DFT results

1. 3R-MoS2 [R3m], +2.4% shear strain between [1-100] and [0001]: PET-OMat-S+D3(BJ) (machine-learned potential) (remark: without LO-TO splitting) maximum zone-center phonon frequency (no LO-TO splitting) 452 cm^-1; vs measured: unstrained MoS2 (P63/mmc): highest zone-centre phonon 470 cm⁻¹ (300 K, infrared reflectivity)
2. monoclinic HfZrS₃Se [Pm, monoclinic], ε_[001] = -2%, uniaxial: r2SCAN+D3(BJ) (remark: without LO-TO splitting) maximum zone-center phonon frequency (no LO-TO splitting) 324 cm^-1